Ni8Sn (I4/mmm), under biaxial strain of -3% in the (001) plane by DFT (PBEsol) => lowest optical phonon at the zone centre (negative if imaginary) 135.0 cm⁻¹
full-Heusler MnCo2Sn, +3% biaxial strain in (001), no Poisson relaxation by DFT (PBEsol) => net magnetic moment 1.26 μB/atom; vs experiment: unstrained MnCo2Sn (Fm-3m): saturation moment per atom = 1.27 μB (saturation magnetisation)
Na2KPS4 (I-42m), in the Na2TlPS4 lattice by hybrid DFT (HSE06) => calculated band gap 3.76 eV
BaGeS2 (Pm) by hybrid DFT (HSE06) => calculated smallest direct gap 1.634 eV
Pb2TiSe2S2 (Fmm2) by PET-OMat-S (machine-learned potential) (remark: without LO-TO splitting) => highest zone-center phonon frequency 420 cm-1
Sc2GaP (Cmcm) by hybrid DFT (HSE06) => density of states within about 0.2 eV of the Fermi level 0.365 states/eV per atom, shear modulus (Hill average) 55.22 GPa, Young's modulus (Hill average) 137.4 GPa, Poisson's ratio (Hill average) 0.244, longitudinal speed of sound in a polycrystal 6.336 km/s, transverse speed of sound in a polycrystal 3.687 km/s
KNbO3 (P4mm) by hybrid DFT (HSE06) => volume 13.0 Å³/atom; vs experiment: volume = 12.98 Å³/atom (diffraction)
La2CuAl3 (P3m1) by SG4 => volume 22.9 Å³/atom
SrPd2P4 (I4/mmm) by LAK => density of states within about 0.2 eV of the Fermi level 0.145 states/eV per atom
CdMg4O5 (I-4m2) by DFT (r2SCAN) => shear modulus (Hill average) 39.57 GPa, Young's modulus (Hill average) 107.1 GPa, elastic constant C11 197.9 GPa, elastic constant C12 55.29 GPa, elastic constant C13 110.2 GPa
TeO2 (Fdd2), at 10 GPa by hybrid DFT (HSE06) => volume 13.3 Å³/atom; vs experiment: TeO2 (P41212) at ambient pressure: volume = 14.66 Å³/atom (diffraction)
Li2BaSiO4 (I-42m) by AFQMC => cohesive energy 5.487 eV/atom
La2Ir2Ni (Immm) by DFT (r2SCAN) => electron-phonon coupling constant λ 0.335, electrons' mean free path at 300 K 6.617 nm
SrCa2Ga (P4/mmm) by DFT (r2SCAN) => phonon-limited resistivity at 300 K 27.0 μΩ cm
VC2 (P6/mmm), on the lattice of VB2 by r2SCAN+SOC => density of states within about 0.2 eV of the Fermi level 0.713 states/eV per atom, largest spin moment on one atom 0.789 μB, largest orbital moment on one atom, in size 0.014 μB
InGa2P3 (P3m1), under biaxial strain of -1.6% in the (0001) plane by DFT (PBEsol) => calculated band gap 0.99 eV